With HSE06, we obtain for CsSmCdTe3 (Cmcm, no. 63) (remark: 4f levels left out) a calculated energy gap of 2.15 eV. Calculations on Cd3Se2S (Cc, no. 9) with DD-RSH-CAM with spin-orbit coupling yield a calculated energy gap of 2.09 eV. With r2SCAN+U, we obtain for YZn2FeTi2(PO4)6 (R3, no. 146) a calculated energy gap of 3.00 eV. Calculations on Y3InO6 (Ia-3) with HSE06 yield a calculated energy gap of 4.04 eV. In experiments on Y1.5In0.5O3 (alloy, Ia-3), the band gap is 4.7 eV (film, UV-vis transmission). Calculations on Ba2BiScO6 (Fm-3m) with HSE06 yield a calculated energy gap of 3.47 eV. With r2SCAN+rVV10, we obtain for SnGeTe2 (R3m) (no spin) a calculated energy gap of 0.43 eV. With r2SCAN+rVV10, we obtain for BeGeAsP (Cc, no. 9) a calculated energy gap of 0.93 eV. With PBEsol, we obtain for orthorhombic ZnGeN2 (Pna21) a calculated energy gap of 1.82 eV. When it is measured, the band gap is 3.4 eV (direct). With HSE06, we obtain for Nd2InTe (Cmcm, no. 63) (remark: 4f levels left out) a calculated energy gap of 0.00 eV. With r2SCANh, we obtain for Ga24GeSi7C8N24 (Cm) a calculated energy gap of 3.73 eV. With HSE06, we obtain for Hf(CN2)2 (Pbcn, no. 60) a calculated energy gap of 4.11 eV. Calculations on Ni3Se8 (R-3, no. 148) with r²SCAN yield a calculated energy gap of 0.00 eV. Calculations on ordered Mg0.25Zn0.75Te (I-42m, no. 121) with HSE06 yield a calculated energy gap of 2.45 eV. Experiment gives Mg0.25Zn0.75Te (alloy, F-43m) a band gap of 2.4 eV (UV-vis-NIR transmittance). With r²SCAN, we obtain for IrCu3 (R-3m, no. 166) a calculated energy gap of 0.00 eV. Calculations on BaSrNdSbO6 (F-43m, no. 216) with HSE06 (remark: 4f levels left out) yield a calculated energy gap of 5.38 eV. Calculations on KLaP2S6 (P21/c) with HSE06 yield a calculated energy gap of 3.94 eV. With r2SCAN+rVV10, we obtain for LaRh3Cu2 (P6/mmm) a calculated energy gap of 0.00 eV. With HSE06 with spin-orbit coupling, we obtain for ZnTeO4 (P2/c, no. 13) a calculated energy gap of 2.89 eV. Calculations on La2(CN2)3 (C2/c) with r²SCAN yield a calculated energy gap of 3.04 eV. Calculations on Cu8Al7BO16 (R-3m, no. 166) with B3LYP yield a calculated energy gap of 3.56 eV. Calculations on CdSiAsP (I212121, no. 24) (start: r²SCAN) with GW (G0W0 from r2SCAN) yield a calculated energy gap of 1.98 eV. With r²SCAN, we obtain for Ba4InSbO8 (Cmmm, no. 65) a calculated energy gap of 3.36 eV. With DD-RSH-CAM with spin-orbit coupling, we obtain for chalcopyrite AgAlSe2 (I-42d, no. 122) a calculated energy gap of 2.88 eV. Experiment gives AgAlSe2 (I-42d) a band gap of 2.7 eV (powder, diffuse reflectance). With HSE06, we obtain for Rb2Ga4O7 (P-31m, no. 162) a calculated energy gap of 4.74 eV.